DFT results

r2SCAN predicts that FeO₄RbSi (No. 33) has a magnetic moment of 0.00 Bohr magnetons per atom.
PBE+D3(BJ) gives INZn₂ (No. 156) a unit cell dimension a of 3.617 Å, a unit cell dimension c of 6.896 Å, a calculated density of 5.775 g cm⁻³ and a mean nearest-neighbor separation of 2.145 Å.
LDA gives InTe (No. 160) (constrained to the InSe lattice) a minimum optical phonon frequency ω_min at the Γ point (imaginary modes negative) of 37.07 1/cm.
HSE06 gives AlInO3 (R-3c) (on the lattice of ScInO3) a computed smallest direct gap of 2.570 eV.
optB88-vdW predicts that ordered In₀.₇₅Al₀.₂₅N (No. 6) ((100) plane strained biaxially by +1.5%, remaining dimensions unchanged) has an effective mass of electrons of 0.06 mₑ.
r2SCAN predicts that CdHgS2 (P3m1) has a cell volume per atom of 25.8 Å³ per atom.
PET-OMat-S+D3(BJ) (machine-learned potential) predicts that ordered MgSn₀.₅Si₀.₅N₂ (No. 82) (remark: without LO-TO splitting) has a maximum zone-center phonon frequency (no LO-TO splitting) of 768 1/cm.
PBE gives NiPdZr₂ (No. 123) a formation energy from the elements of -0.47 eV atom⁻¹.
PBE gives ordered Ge₀.₅Si₀.₅O₂ (No. 65) (remark: without LO-TO splitting) a maximum zone-center phonon frequency (no LO-TO splitting) of 846 1/cm.
PBE gives Cu3Au-type MnZn₃ (remark: not the ground state) a cell volume per atom of 13.8 Å³ per atom. Experiment gives it a volume of 14.38 Å³/atom (diffraction).
MACE-MPA-0+D3(BJ) (machine-learned potential) predicts that CdSb-type SbZn (remark: without LO-TO splitting) has a maximum zone-center phonon frequency (no LO-TO splitting) of 200 1/cm. When SbZn (Pbca) is measured, the highest zone-centre phonon is 195 cm⁻¹ (orthorhombic, single crystal, infrared reflectivity).
SevenNet-l3i5 (machine-learned potential) predicts that AlB₄Cr₃ (No. 47) (-1.5% [010] uniaxial strain) has a cell volume per atom of 8.7 Å³ per atom. Experimentally, unstrained AlB4Cr3 (Pmmm) has a volume of 8.83 Å³/atom (diffraction).